Computed values

Compound	Symmetry	System	Method	Result	expt.
B1 lanthanum monotelluride	-	at 4.5 GPa	PBE	DOS within ~0.2 eV of EF 0.657 states/eV per atom; Fermi velocity averaged over the Fermi surface 6.724 10⁵ m/s; intraband plasma frequency ωp (isotropic average) 5.100 eV; directionally averaged resistivity–mean free path product 13.46 10⁻¹⁶ Ω m²	-
face-centered cubic palladium	-	-	PBEsol	VRH shear modulus G 51.66 GPa; VRH-averaged elastic modulus E 143.0 GPa; elastic modulus C11 243.7 GPa; elastic modulus C12 186.7 GPa; elastic modulus C44 76.86 GPa; Hill-averaged Poisson ratio 0.384	shear modulus 50 GPa, Young's modulus 112 GPa (in tension), C11 227.1 GPa (cubic, single crystal), C12 176 GPa (cubic, single crystal), C44 71.1 GPa (single crystal), Poisson's ratio 0.39 (fcc, 298 K, annealed)
wurtzite gallium nitride	-	-	PBEsol on HSE06 bands+SOC	hole mobility in the ab plane at 300 K 64.87 cm²/Vs; out-of-plane (c-axis) hole mobility at 300 K 49.56 cm²/Vs; μh along the stress axis at 300 K 49.56 cm²/Vs; average hole mobility perpendicular to the stress at 300 K 64.87 cm²/Vs	hole mobility 30 cm²/(V s) (wurtzite, 300 K), hole mobility 30 cm²/(V s) (wurtzite)
zinc blende aluminum arsenide	F4̄3m, #216	+1.6% uniaxial strain along [001], other dimensions held	GW (G0W0@PBE)	theoretical E_gap 2.0 eV	unstrained AlAs (cubic, F-43m): band gap 2.16 eV (indirect)
fluorite-type nickel disilicide	-	-	r2SCAN	average volume per atom 13 Å^3/atom	volume 13.17 Å³/atom (diffraction)
γ-molybdenum monocarbide	-	+1.5% uniaxial strain along [11-20], other dimensions held	PBEsol	mean distance to the closest neighbouring atom 2.185 Å; min. C–1NN distance 2.185 Å; longest C–neighbour distance in the first coordination sphere 2.193 Å	-
Nb₃W	Fm3̄m, #225	-	PBE	DOS within ~0.4 eV of EF 0.987 states/eV per atom	-
AlB2-type TaB2	P6/mmm	+5.4% shear strain between [1-100] and [0001]	PBEsol	room-temperature resistivity 11 micro-ohm cm	unstrained TaB2 (P6/mmm): resistivity 14 μΩ cm (295 K, handbook value)
TaNbMo₂	Fm3̄m, #225	on the lattice of TaWMo2	PBEsol	K0 267 GPa	-
Sc₂AlN₃	I4/mmm, #139	+4.5% uniaxial strain along [001]	revPBE	average volume per atom 11 Å^3/atom	-
Nb₃In	Pm3̄n, #223	-	r2SCAN	DOS within ~0.4 eV of EF 1.265 states/eV per atom	-
t-zirconia	-	at 5 GPa	PBEsol	lattice constant a 3.561 Å; c lattice constant 5.116 Å; volumetric mass density 6.306 g cm⁻³; mean distance to the closest neighbouring atom 2.073 Å; min. O–1NN distance 2.073 Å; longest O–neighbour distance in the first coordination sphere 2.073 Å	ZrO2 (P42/nmc) at ambient pressure: a = 3.599, c = 5.159 Å (powder X-ray diffraction); ZrO2 (tetragonal, P42/nmc) at ambient pressure: density 6.1 g/cm³ (high-temperature form)
RbLaO₂	R3̄m, #166	-	LAK	average volume per atom 20 Å^3/atom	volume 19.82 Å³/atom (diffraction)
rock salt barium oxide	Fm3̄m, #225	-	PBE0@PBE	theoretical E_gap 4.1 eV	band gap 4.0 eV (rocksalt)
CsCl-type IrGa	Pm-3m	-	PBEsol	volumetric mass density 15.77 g cm⁻³; mean distance to the closest neighbouring atom 2.616 Å; lattice constant a 3.021 Å; mean distance between the iridium site and the 8 closest atoms 2.616 Å	a = 3.004 Å (diffraction)
ZrNbC₂	P4/mmm, #123	-	PBEsol	volumetric mass density 7.323 g cm⁻³; mean distance to the closest neighbouring atom 2.270 Å; average bond length from Zr to its 6 closest atoms 2.277 Å; average bond length from Nb to its 6 closest atoms 2.277 Å	-